DFT results

Formula, Symmetry, System, lab value, Functional, Remark, V/N [Å³ per atom]
Y2InN3, P-3m1, -, -, PET-OMat-S (machine-learned potential), -, 14.1
LaYSb2, P4/mmm, -, -, PBEsol, -, 31.2
PbCdS2, P3m1, under 2 GPa, -, PBE, -, 29.3
CuPt-ordered Ga2AsSb, R3m, -, -, PBE+D3(BJ), -, 25.8
TiNbN2, P4/mmm, -, -, rev-vdW-DF2, -, 10.3
PbTiO3, Amm2, -, "PbTiO3 (P4mm): volume 12.66 Å³/atom (90 K, diffraction)", RPBE, -, 13.6
Zn3Au3Si2, Pmmm, at 8 GPa, -, PBEsol, -, 14.7
InGaNAs, P3m1, ε_biax = +0.8% in the (0001) plane, -, PET-MAD-S 1.6 (machine-learned potential), -, 19.2
Chevrel-phase LiMo6Se8, R-3, -, -, PET-OMat-S (machine-learned potential), -, 21.0
TaNbC2, P-6m2, -, -, PBE, -, 11.6
Si2GeSn, P3m1, ε_biax = -4.5% in the (0001) plane, -, rVV10, doubtful: it relaxed to a cell whose proportions differ from the given one's by over 8%, 25.2
spinel CdIn2O4, Fd-3m, -, volume 13.75 Å³/atom (diffraction), PBEsol, -, 13.8
HfZrTi4N6, C2/m, -, -, PBEsol, -, 10.1
TiMoN, R3m, -, -, PBE, -, 12.3
MgCd2O3, P3m1, under 16 GPa, -, SevenNet-l3i5 (machine-learned potential), -, 13.6
PbC3O8, Cmmm, -, -, MACE-MPA-0 (machine-learned potential), -, 10.4
WNb2SnS8, C2/m, -, -, PET-OMAD-S (machine-learned potential), -, 20.3
Na2Hf3Cl8, R3m, ε_biax = +4.5% in the (11-20) plane, -, MACE-MPA-0 (machine-learned potential), -, 25.2
Sr2SnTiO6, Fm-3m, -, -, PBE, -, 13.0
double perovskite caesium silver antimony chloride, -, -, "volume 30.32 Å³/atom (213 K, diffraction)", LAK, -, 31.4
SrCaHfMnO6, Pmmm, -, -, MACE-MPA-0 (machine-learned potential), -, 12.6
silver plumbite (Ag2PbO2), C2/c, ε_biax = -4.5% in the (001) plane, unstrained Ag2PbO2 (C2/c): volume 17.30 Å³/atom (diffraction), CHGNet 0.3.0 (machine-learned potential), -, 17.8
InScGaAlS6, R3, -, -, PBEsol, -, 19.4
Li2HfWO6, P4/m, -, -, revPBE, -, 12.0
MgPb, P4/mmm, +1.2% biaxial strain in the (001) plane, -, PBE, -, 26.8
iron diantimonide (FeSb2), Pnnm, -, volume 20.32 Å³/atom (diffraction), PBE, -, 20.6
Ti7C3N4, I4mm, ε_biax = +2% in the (001) plane, -, PET-OMat-S (machine-learned potential), -, 10.2
CrTiNbN3, P3m1, +2% biaxial strain in the (11-20) plane, -, PBEsol, -, 9.7
CoNiGeSi, Pm, -, -, PBEsol, -, 12.3
MnFeAlAs, P21, +1% uniaxial strain along [100], -, PET-OMat-S (machine-learned potential), -, 13.1
YScIn2N4, Cm, -, -, PET-OMAD-S (machine-learned potential), -, 12.7
Sn2Pt2S7Se, Cm, +1.5% [100] uniaxial strain, -, SevenNet-l3i5+D3(BJ) (machine-learned potential), -, 20.7